Task: estimate the DFT-PBEsol result for hexagonal HfNi₇ [P-6m2, #187].
Answer: elastic constant C13 143.7 GPa, elastic constant C33 358.3 GPa, elastic constant C44 63.77 GPa, largest spin moment on one atom 0.329 μB, Poisson's ratio (Hill average) 0.345 and longitudinal speed of sound in a polycrystal 5.344 km/s

Task: estimate the DFT-HSE06 result for Y3Cu2In3 [P-62m].
Answer: formation energy -0.49 eV/atom

Q: What does DFT-PBEsol give for trigonal ZrNbInC [P-3m1, #164]?
A: The density of states within about 0.2 eV of the Fermi level is 0.323 states/eV per atom, the shear modulus (Hill average) is 98.85 GPa, the Young's modulus (Hill average) is 242.9 GPa, the elastic constant C11 is 289.9 GPa, the elastic constant C12 is 78.47 GPa and the elastic constant C13 is 87.73 GPa.

Q: What does DFT-HSE06 give for Mg2SnS4 [I-42m] (+1.2% biaxial strain in the (100) plane)?
A: The volume is 25.8 Å³/atom.

Q: What does SevenNet-l3i5 (machine-learned potential) give for CaAuAs [P63mc]?
A: The volume is 22.9 Å³/atom.

Q: What does vdW-DF2 give for Ca2MgNi4Al3 [P-4m2] (+1.6% uniaxial strain along [001], other dimensions held) (remark: doubtful)?
A: The density of states within about 0.2 eV of the Fermi level is 0.599 states/eV per atom.

Q: What does r2SCAN+rVV10 give for monoclinic CoAsO₄ [P2/m, #10]?
A: The hole mass (harmonic mean over directions) is 3.935 m_e, the shear modulus (Hill average) is 60.98 GPa, the Young's modulus (Hill average) is 149.5 GPa and the Poisson's ratio (Hill average) is 0.226.

Q: What does r2SCAN-L give for trigonal SnPt₃Se₈ [P-3m1, #164]?
A: The calculated band gap is 0.00 eV.

Task: estimate the DFT-r2SCAN result for Ta2Co12AlGa [I4/mmm].
Answer: density of states within about 0.4 eV of the Fermi level 0.819 states/eV per atom, spin polarisation near the Fermi level -73.98 % and largest spin moment on one atom 1.782 μB

Q: What does DFT-PBEsol give for WMoIr2Co4 [Amm2] (-1% biaxial strain in the (001) plane)?
A: The net magnetic moment is 0.13 μB/atom.

Q: What does DFT-PBEsol give for Ti4Ag3Au5 [Imm2]?
A: The density of states within about 0.4 eV of the Fermi level is 0.435 states/eV per atom.

Task: estimate the rev-vdW-DF2 result for trigonal Ga₃Se₂S [P3m1, #156] (under 2 GPa).
Answer: volume 22.4 Å³/atom

Task: estimate the PBEsol+DMFT result for tetragonal Ta₂W₃TiC₆ [P4mm, #99].
Answer: largest lasting moment of a d shell in the paramagnet 0.054 μB, largest instantaneous moment of a d shell 1.513 μB and mass enhancement of the quasiparticles 1.012

Task: estimate the PET-OMat-S (machine-learned potential) result for orthorhombic TiNi₃AlGa [Pmm2, #25] (remark: doubtful; without LO-TO splitting).
Answer: highest zone-center phonon frequency 307 cm-1

Q: What does DFT-r2SCAN give for tetragonal SmSF [P4/nmm, #129] (under 16 GPa)?
A: The volume is 15.4 Å³/atom.
In experiments on SmSF (P4/nmm) at ambient pressure, the volume is 17.29 Å³/atom (diffraction).

Task: estimate the rSCAN result for tetragonal BeCu₂GeSe₄ [I-4, #82].
Answer: calculated smallest direct gap 0.793 eV

Task: estimate the r2SCANh result for RuO4 [C2/c].
Answer: calculated band gap 3.28 eV

Q: What does DFT-PBEsol give for YTaN2 [P63/mmc]?
A: The density of states within about 0.4 eV of the Fermi level is 0.053 states/eV per atom.

Q: What does rVV10 give for triclinic C₃₈H₄₀Cl₆N₆O₂S₂ [P-1, #2]?
A: The volume is 10.6 Å³/atom.
In experiments on it, the volume is 11.05 Å³/atom (173 K, diffraction).

Q: What does SCAN give for C6H14N8NiO2 [P21/c] (at 2 GPa)?
A: The calculated band gap is 1.50 eV.

Q: What does DFT-r2SCAN give for cubic CuRh₂O₄ [Fd-3m, #227]?
A: The volume is 11.0 Å³/atom.
As measured, CuRh2O4 (I41/amd) has a volume of 10.76 Å³/atom (295 K, diffraction).

Task: estimate the MACE-MPA-0 (machine-learned potential) result for hexagonal MoAu₅ [P-62m, #189] ((0001) biaxial strain, ε∥ = +2%, ε⊥ = 0).
Answer: energy relative to the unstrained cell 12.49 meV/atom and mean in-plane stress, positive in tension 5.207 GPa

Q: What does HSE06+D3(BJ) give for cubic C₄H₆AuF₆N₂P [Pa-3, #205] (+1% uniaxial deformation along [110]) (remark: doubtful: the cells may differ in a second way, such as a distortion that only some of them made, so their differences needn't come from the stated change)?
A: The calculated smallest direct gap is 5.904 eV.

Q: What does DFT-r2SCAN give for orthorhombic Cs₂Te₃ [Cmc2₁, #36] (-1% uniaxial deformation along [100])?
A: The volume is 46.9 Å³/atom.

Task: estimate the HISS result for MgCd2O3 [P3m1].
Answer: calculated band gap 1.81 eV

Task: estimate the r2SCANh result for 4H-Ge [P63/mmc] (+3% shear strain between [11-20] and [1-100]).
Answer: calculated band gap 0.55 eV

Task: estimate the DFT-r2SCAN result for monoclinic MgZnBiSbN₄ [Pc, #7] (biaxial ε∥ = +2%, (001) plane).
Answer: onset of strong absorption (10 per μm) 1.947 eV, reflectance at 589 nm 39.94 %, refractive index at 589 nm 3.900, extinction coefficient at 589 nm 1.401, refractive index at 193 nm 2.074 and extinction coefficient at 193 nm 1.466

Task: estimate the DFT-PBEsol result for ZrSi3C4 [Amm2].
Answer: formation energy -0.01 eV/atom

Q: What does HISS give for hexagonal diamond Si [P6₃/mmc, #194] (shear strain of +2.25% between the [0001] and [1-100] directions)?
A: The calculated band gap is 1.21 eV.
In the lab, unstrained Si (4-layer polytype, P63/mmc) shows a band gap of 1.2 eV (optical transmission).

Q: What does DFT-r2SCAN give for tetragonal LaNiCuSi₂ [P4/nmm, #129]?
A: The density of states within about 0.2 eV of the Fermi level is 0.366 states/eV per atom.

Task: estimate the DFT-PBEsol result for HfPdPb [F-43m] (remark: without LO-TO splitting).
Answer: highest zone-center phonon frequency 178 cm-1

Task: estimate the SevenNet-l3i5 (machine-learned potential) result for Y2CoPt [P4/mmm] (on the lattice of Y2CoNi).
Answer: shear modulus (Hill average) 19.74 GPa, Young's modulus (Hill average) 56.00 GPa, elastic constant C11 157.3 GPa, elastic constant C12 85.87 GPa, elastic constant C13 95.88 GPa and elastic constant C33 162.7 GPa